First-principles data

When monoclinic Si₂C [Cm, No. 8] is calculated with r2SCAN, the unit-cell edge length a is 14.69 Å, the length of lattice vector b is 3.269 Å, the length of lattice vector c is 7.294 Å and the ∠(a, c) of the conventional cell is 109.3 degrees.

When monoclinic Mg₃CdSn₂O₈ [C2/m, No. 12] is calculated with r2SCAN, the unit-cell edge length a is 10.63 Å, the length of lattice vector b is 6.279 Å and the length of lattice vector c is 6.172 Å.

When tetragonal Ta₄Ir [I4/m, No. 87] is calculated with r2SCAN, the unit-cell edge length a is 7.183 Å and the length of lattice vector c is 3.326 Å.

We ran r2SCAN on a Mn-on-Ge substitution (site 5 of 7) in monoclinic Ge₇C₅ [Cm, No. 8] (1 in 21) and found that its unit-cell edge length a is 12.25 Å, its length of lattice vector b is 3.095 Å, its length of lattice vector c is 9.659 Å, its average distance from the dopant site to its 2 nearest neighbors is 1.997 Å and its relative change in mean atomic volume is 0.473 %.

We ran r2SCAN on Li2SiO3 [Cmc21] and found that its unit-cell edge length a is 9.348 Å, its length of lattice vector b is 5.358 Å and its length of lattice vector c is 4.657 Å. In experiments on it, a = 9.394, b = 5.404, c = 4.649 Å (298 K, diffraction, on the paper's own axes).

We ran HSE06 on monoclinic CaCrF₅ [C2/c, No. 15] and found that its unit-cell edge length a is 8.993 Å, its length of lattice vector b is 6.502 Å, its length of lattice vector c is 7.570 Å, its density ρ is 3.094 g/cm³, its nearest-neighbor distance averaged over all atoms is 1.946 Å and its ∠(a, c) of the conventional cell is 114.9 degrees. As measured, it has a = 9.005, b = 6.472, c = 7.533 Å (crystal structure refinement, on the paper's own axes).

When a Si-on-Ge substitution in tetragonal BaIrGe [P4/nmm, No. 129] (1 in 16) is calculated with r2SCAN, the unit-cell edge length a is 4.194 Å, the length of lattice vector c is 10.04 Å, the average distance from the dopant site to its 4 nearest neighbors is 2.371 Å and the relative change in mean atomic volume is -0.202 %.

When O substituting for N (site 2 of 4) in Hf2Ti3CN4 [I4mm] (1 in 20) is calculated with r2SCAN, the unit-cell edge length a is 3.103 Å, the length of lattice vector c is 22.05 Å, the average distance from the dopant site to its 6 nearest neighbors is 2.317 Å and the relative change in mean atomic volume is 0.129 %.